Computed values

Be₂KBO₃F₂ (R32) / PBEsol (remark: without LO-TO splitting) / highest phonon wavenumber at q = 0 (without LO–TO splitting): 1298 cm^-1
Nb₂W₃ (Fmmm) / PET-OMAD-S (machine-learned potential) (remark: without LO-TO splitting) / highest phonon wavenumber at q = 0 (without LO–TO splitting): 205 cm^-1
B20 CoSi, +1.5% shear strain between [001] and [110] / MACE-MPA-0+D3(BJ) (machine-learned potential) (remark: without LO-TO splitting) / highest phonon wavenumber at q = 0 (without LO–TO splitting): 445 cm^-1; vs measured: unstrained CoSi (B20 cubic, P213): highest zone-centre phonon = 423.4 cm⁻¹ (single crystal, 40 K, inelastic neutron scattering)
SnMgNa₂ (P6₃/mmc) / PBEsol (remark: without LO-TO splitting) / highest phonon wavenumber at q = 0 (without LO–TO splitting): 236 cm^-1
rocksalt CeS / PBEsol (remark: without LO-TO splitting) / highest phonon wavenumber at q = 0 (without LO–TO splitting): 292 cm^-1
1T-HfSe2 (P-3m1), -3% biaxial strain in the (0001) plane / LDA (remark: without LO-TO splitting) / highest phonon wavenumber at q = 0 (without LO–TO splitting): 232 cm^-1
InTe (P6̄m2) / r2SCAN+rVV10 (remark: without LO-TO splitting) / highest phonon wavenumber at q = 0 (without LO–TO splitting): 206 cm^-1
Cd₄HgS₃Se₂ (R3m) / Stillinger-Weber (force field) (remark: without LO-TO splitting) / highest phonon wavenumber at q = 0 (without LO–TO splitting): 370 cm^-1
LaBa₂SbO₆ (R3̄) / PET-OMat-S (machine-learned potential) (remark: without LO-TO splitting) / highest phonon wavenumber at q = 0 (without LO–TO splitting): 679 cm^-1
Ru3Al (Fm-3m) / LDA (remark: without LO-TO splitting) / highest phonon wavenumber at q = 0 (without LO–TO splitting): 312 cm^-1
Al₂NP (R3m), +0.75% biaxial strain in the (0001) plane / revPBE (remark: without LO-TO splitting) / highest phonon wavenumber at q = 0 (without LO–TO splitting): 623 cm^-1
TaP (Fm3̄m) / SevenNet-l3i5 (machine-learned potential) (remark: without LO-TO splitting) / highest phonon wavenumber at q = 0 (without LO–TO splitting): 259 cm^-1; vs measured: TaP (I41md): highest zone-centre phonon = 411 cm⁻¹ (single crystal, Raman at room temperature)
LaAl2Ge2 (P-3m1), +1.5% biaxial strain in the (0001) plane / r²SCAN (remark: without LO-TO splitting) / highest phonon wavenumber at q = 0 (without LO–TO splitting): 279 cm^-1
wurtzite GaN (P63mc), +5.4% shear strain between [0001] and [11-20] / PBE (remark: without LO-TO splitting) / highest phonon wavenumber at q = 0 (without LO–TO splitting): 653 cm^-1; vs measured: unstrained GaN (P63mc): highest zone-centre phonon = 692 cm⁻¹ (300 K, inelastic x-ray scattering)
Al₄Ga₄Sb₃As₅ (Pm) / MACE-MPA-0 (machine-learned potential) (remark: without LO-TO splitting) / highest phonon wavenumber at q = 0 (without LO–TO splitting): 334 cm^-1
ordered In₀.₂Ga₀.₈N (R3m) / PET-OMat-S (machine-learned potential) (remark: without LO-TO splitting) / highest phonon wavenumber at q = 0 (without LO–TO splitting): 688 cm^-1